Computed values

NaPd4Sb2 (sodium palladium antimonide) [R-3m] was studied in r²SCAN, where its volume per atom equals 19.9 Å³ per atom.
Within PBE, cubic perovskite strontium hafnate (at 9 GPa) is found to have an average electron effective mass of 0.46 mₑ.
SnZnO2 (tin zinc oxide) [P3m1] was studied in r²SCAN (remark: doubtful: it includes the strain energy of another functional's geometry), where its heat of formation equals -1.26 eV atom⁻¹.
Within TPSS, BaMnPSb [I4/mmm] is found to have a maximum local spin moment of 3.377 μ_B.
Within PBEsol, a 2D form of MoS2Se2W (+0.8% equibiaxial in-plane strain) is found to have an electron affinity χ of 3.90 eV.
Au4AgIn2Sn [Pmm2] was studied in PBEsol, where its heat of formation equals -0.15 eV atom⁻¹.
intermetallic TaNb2Co3 [P4/mmm] (alternating spin-up and spin-down (100) planes) was studied in PBEsol, where its net magnetic moment μ equals 0.00 μ_B/atom.
Experiment gives unstrained BSc3Sn (Pm-3m) a volume of 19.10 Å³/atom (diffraction). BSc3Sn [Pm-3m] (uniaxially strained by +2% along [111]) was studied in PBE, where its volume per atom equals 20.4 Å³ per atom.
In experiments on unstrained LaAlO3 (perovskite), the band gap is 5.6 eV (d-state bandgap). cubic LaAlO3 [Pm-3m] (-1.5% uniaxial strain along [111]) was studied in GW (G0W0@PBE), where its calculated bandgap energy equals 4.59 eV.
HfNbN2 [Cm] was studied in PET-MAD-S 1.6 (machine-learned potential), where its softest optical mode frequency at q = 0 (negative if unstable) equals 98.98 cm^-1.
KScTi2O6 (potassium scandium titanium oxide) [Amm2] was studied in PBEsol, where its average electron effective mass equals 5.29 mₑ.
Within PBEsol, La2CoSnO6 (lanthanum cobalt tin oxide) [P4/mmm] (at 6 GPa) is found to have a volume per atom of 11.9 Å³ per atom.
Ag2CuSn3 [P63/mmc] was studied in rev-vdW-DF2, where its average DOS within approximately ±0.4 eV of the Fermi level equals 0.344 states/eV per atom.
aluminum tantalate [P-4m2] (at 4.5 GPa) was studied in PBEsol (remark: doubtful), where its average electron effective mass equals 0.80 mₑ.
Within PBEsol, MgZnAl4S8 (magnesium zinc aluminum sulfide) [F-43m] (remark: without LO-TO splitting) is found to have a highest Γ-point phonon frequency of 435 cm^-1.
Within TPSS, intermetallic FeCo2Ni2 [I4/mmm] is found to have a calculated bandgap energy of 0.00 eV.